r2SCAN-L predicts that Y2CoWO6 in R-3 (on the lattice of Y2CoCrO6) has a DOS near EF (about ±0.2 eV) of 0.170 states/eV per atom, a near-EF spin polarization of 99.96 % and a highest spin moment of any atom of 1.487 Bohr magnetons. DFT-HSE06 gives ReMo2Te6 in C2/m a DOS near EF (about ±0.2 eV) of 0.427 states/eV per atom. DFT-PBEsol gives O'3-NaNiO2 in C2/m (-0.75% biaxial strain in the (001) plane) a DOS near EF (about ±0.2 eV) of 0.255 states/eV per atom, an average vF of 1.390 10⁵ m/s, a near-EF spin polarization of 88.64 %, a highest spin moment of any atom of 0.701 Bohr magnetons, a strain energy per atom of 1.137 meV per atom and an avg. in-plane stress (+ = tension) of -2.236 GPa. Measurements on unstrained NaNiO2 (monoclinic Jahn-Teller distorted layered structure, C2/m) find an ordered moment of 1 μB (powder, for Ni, neutron diffraction). DFT-HSE06 predicts that L12 titanium trialuminide in Pm-3m, #221 has a DOS near EF (about ±0.2 eV) of 0.507 states/eV per atom, an average vF of 5.712 10⁵ m/s, an isotropic shear modulus μ (Hill approximation) of 76.83 GPa, an E_Hill of 188.5 GPa, a C11 of 209.5 GPa and a C12 of 67.52 GPa. As measured, TiAl3 (tI8, I4/mmm) has a shear modulus of 93 GPa (polycrystal, average of single-crystal constants). As measured, TiAl3 (I4/mmm) has a Young's modulus of 215 GPa. DFT-r2SCAN gives CrRh4CuAl2 in P4/mmm, #123 a DOS near EF (about ±0.2 eV) of 0.413 states/eV per atom, a near-EF spin polarization of 45.59 % and a highest spin moment of any atom of 2.660 Bohr magnetons. MS-B86bl predicts that NbP2 in P6/mmm has a DOS near EF (about ±0.2 eV) of 0.677 states/eV per atom and an average vF of 6.275 10⁵ m/s. HISS predicts that MgLaAu2Zn2 in C2/m has a DOS near EF (about ±0.2 eV) of 0.489 states/eV per atom. WC predicts that TiTaCu5Pt in Pmm2 (-1.2% biaxial strain in the (001) plane) has a DOS near EF (about ±0.2 eV) of 0.675 states/eV per atom. DFT-HSE06 predicts that Au2SnSb in P4/mmm, #123 (+1.6% uniaxial strain along [110], other dimensions held) has a DOS near EF (about ±0.2 eV) of 0.392 states/eV per atom and an average vF of 12.48 10⁵ m/s. DFT-PBEsol predicts that Pt2Ni3Al5 in C2/m, #12 (-1.5% biaxial strain in the (001) plane) has a DOS near EF (about ±0.2 eV) of 0.385 states/eV per atom, a strain energy per atom of 6.127 meV per atom and an avg. in-plane stress (+ = tension) of -5.242 GPa. DFT (LDA) gives SbBSe in R-3m, #166 (+4.5% biaxial strain in the (0001) plane, other dimensions held) a DOS near EF (about ±0.2 eV) of 0.153 states/eV per atom. DFT-r2SCAN gives Co2In2SnSb in R3m, #160 a DOS near EF (about ±0.2 eV) of 0.677 states/eV per atom, an isotropic shear modulus μ (Hill approximation) of 39.12 GPa, an E_Hill of 103.8 GPa, a C11 of 145.6 GPa, a C12 of 78.11 GPa and a C13 of 76.80 GPa.